Calculated properties

formula	space group	system	method	remark	result	lab value
F<sub>13</sub>OPSb<sub>2</sub>	P2<sub>1</sub>/c	-	r2SCAN	-	ε<sub>∞</sub> (r2SCAN) 1.97	-
hübnerite (MnO<sub>4</sub>W)	-	-	r2SCAN+U	-	maximum atomic magnetic moment μ<sub>max</sub> 4.18 μ_B; magnetization 0.00 T; E(lowest non-FM order) − E(FM) -6 meV per magnetic atom	ordered moment 4.5 μB (wolframite, monoclinic P2/c, for Mn, 9 K, neutron diffraction)
cubic perovskite FeO<sub>3</sub>Sr	-	(211) surface plane	r2SCAN	-	r2SCAN molecular adsorption energy of NH<sub>3</sub> -0.82 eV	-
Mo<sub>2</sub>RuSe<sub>4</sub>	P-1	-	HSE06	-	theoretical E<sub>gap</sub> 0.86 eV	Mo2RuSe4 (Chevrel phase, R-3): band gap 1.3 eV
AsNbTi	Pnma	(210) surface plane	r2SCAN	on (210), next to Nb and Ti	r2SCAN energy of CH<sub>4</sub> fragments coadsorbed on neighboring sites -1.33 eV	-
Bi<sub>5</sub>NaO<sub>18</sub>Ta<sub>4</sub>	Cm	-	r2SCAN+rVV10	-	conduction-band density of states effective mass 1.92 m0; density of states effective mass of holes m<sub>dh</sub> 3.95 m0; minimum energy separation to the next conduction band for states near the CBM 0.00 eV; minimum directional electron effective mass 0.52 m0; splitting between the spin-up and spin-down conduction band minima 0.00 eV; vertical energy gap from the conduction band edge to the next band up 0.02 eV	-
C<sub>27</sub>Si<sub>26</sub>Zr	F-43m	-	r2SCANh	-	volume per atom 10.5 Å³/atom	-
CuGe<sub>2</sub>Zr<sub>2</sub>	C2/m	-	r2SCAN	-	volume per atom 17.2 Å³/atom	-
double perovskite Ba<sub>2</sub>CaO<sub>6</sub>Te	-	-	HSE06	-	electronic part of the relative permittivity (ε<sub>el</sub>) 3.53; frequency of the lowest-lying optic mode at the zone centre -34 1/cm; highest Γ-point phonon frequency including LO–TO splitting 764 1/cm	-
SrAu3Si2	Cmcm	-	r2SCAN+rVV10	-	magnetic moment 0.00 μB/atom	-
O<sub>3</sub>SrZn<sub>2</sub>	Cmc2<sub>1</sub>	-	r2SCAN+rVV10	-	E<sub>form</sub> -2.11 eV/atom	-
Ta3B2	P4/mbm	(111) surface	r2SCAN	-	surface energy σ 3.47 J m-2	-